First-principles data

r²SCAN+U predicts that orthorhombic nickel tantalate [Pbcn, orthorhombic] has a cell volume per atom of 11.2 A^3/atom. As measured, NiTa2O6 (P42/mnm) has a volume of 11.33 Å³/atom (diffraction).
r2SCAN gives the (112) surface of Cu3GeSe4 [I-42m] a surface energy γ of 0.49 J m-2.
r2SCAN gives a (010)-oriented surface of orthorhombic YSb₃S₆ [Pmn2₁, orthorhombic] a surface energy γ of 0.07 J m-2.
r2SCAN gives In2N [P-3m1] a K0 of 74 GPa.
r2SCAN gives rhombohedral BaCdPbP₂ [R-3m, rhombohedral] a cell volume per atom of 28.3 A^3/atom.
r2SCAN predicts that hexagonal Ti₂BS [P6₃/mmc, hexagonal] has a calculated electronic band gap of 0.00 eV.
r2SCAN predicts that calcite-type InBO3 [R-3c] has a shear modulus of 77 GPa and a Young's modulus of 202 GPa.
r2SCAN gives tetragonal Li₂MgTi₄Pt₄In₄ [P-42m, tetragonal] a calculated electronic band gap of 0.51 eV.
r²SCAN+rVV10 gives orthorhombic arsenic oxychloride [P2₁2₁2₁, orthorhombic] a K0 of 12 GPa.
r²SCAN+rVV10 gives CsScP2S6 [P312] a cell volume per atom of 28.9 A^3/atom.
r2SCAN predicts that triclinic Li₃Sc₃Mo₄S₁₄ [P1, triclinic] has a heat of formation of -1.43 eV/atom.
r²SCAN+U gives orthorhombic KPb₂MgZnV₃O₁₂ [Ibca, orthorhombic] a mass density of 5.56 g/cm^3 and an E_hull (compound itself excluded from the hull) of 7 meV atom⁻¹.